Calculated properties

We ran MACE-MPA-0 (machine-learned potential) on orthorhombic Ta2NbCo6Ga3 in Immm and found that its cell volume per atom is 13.0 A^3/atom. Experimentally, unstrained InSb (F-43m) has a volume of 34.12 Å³/atom (diffraction). We ran HSE06 on orthorhombic InSb in Cmcm (+2.4% biaxial strain in the (010) plane) and found that its cell volume per atom is 28.9 A^3/atom. We ran PBEsol on tetragonal BaSr3Ti4O12 in P4/mmm and found that its cell volume per atom is 12.0 A^3/atom. We ran BEEF-vdW on HfNb5 in Cmmm (at 7.5 GPa) and found that its cell volume per atom is 18.0 A^3/atom. When tetragonal V4CrFe in P4/mmm (+1% biaxial strain in the (001) plane) is calculated with LDA, the cell volume per atom is 11.8 A^3/atom. When Sc2PN in P4/mmm (at 4.5 GPa) is calculated with PBEsol, the cell volume per atom is 14.3 A^3/atom. We ran PET-OMAD-S (machine-learned potential) on monoclinic ordered Sc0.5Al0.5N in C2/m (+1% uniaxial strain along [100]) and found that its cell volume per atom is 9.9 A^3/atom. We ran PET-OMat-S+D3(BJ) (machine-learned potential) on rhombohedral YWN3 in R3c (at 10 GPa) and found that its cell volume per atom is 11.6 A^3/atom. We ran PET-OMAD-S (machine-learned potential) on tetragonal Al3BP4 in P-4m2 and found that its cell volume per atom is 18.0 A^3/atom. When monoclinic Cu2CdSiSTe3 in Cm is calculated with PBEsol, the cell volume per atom is 24.9 A^3/atom. When orthorhombic Ti6Mn3TlSn2 in Cmmm is calculated with PET-OMat-S (machine-learned potential), the cell volume per atom is 16.6 A^3/atom. When orthorhombic BaCuO2 in Cmmm is calculated with r2SCAN, the cell volume per atom is 15.1 A^3/atom. When tetragonal NaZnAsO4 in I-4 (+2% uniaxial strain along [100]) is calculated with SevenNet-l3i5 (machine-learned potential), the cell volume per atom is 15.3 A^3/atom. We ran r2SCAN on tetragonal Ti3NbC2N2 in P4mm and found that its cell volume per atom is 10.1 A^3/atom. We ran PET-OMAD-S (machine-learned potential) on tetragonal In2Al2PBi3 in P-4m2 and found that its cell volume per atom is 31.5 A^3/atom. When tetragonal AgCu2InS4 in I-42m is calculated with PBEsol, the cell volume per atom is 20.0 A^3/atom. We ran HSEsol on KIBr2 in R-3m and found that its cell volume per atom is 35.4 A^3/atom. We ran optPBE-vdW on tetragonal La3AuGa2 in P4/mmm and found that its cell volume per atom is 27.2 A^3/atom. When Fe2NiPb in F-43m is calculated with PET-OMat-S (machine-learned potential), the cell volume per atom is 14.4 A^3/atom. We ran PBEsol on famatinite-type In0.75Ga0.25As in I-42m and found that its cell volume per atom is 26.8 A^3/atom. When monoclinic Ru2PtCuAl2 in C2 is calculated with HSE06, the cell volume per atom is 13.6 A^3/atom. In experiments on Sb2SeTe2 (R-3m), the volume is 30.32 Å³/atom (302 K, diffraction). When monoclinic Sb2SeTe2 in C2/m is calculated with r²SCAN+D3(BJ), the cell volume per atom is 30.9 A^3/atom. When cubic CaZrZnGa in F-43m is calculated with LDA, the cell volume per atom is 19.3 A^3/atom. We ran r2SCAN on tetragonal ScGaAl2N4 in P-42m and found that its cell volume per atom is 11.7 A^3/atom.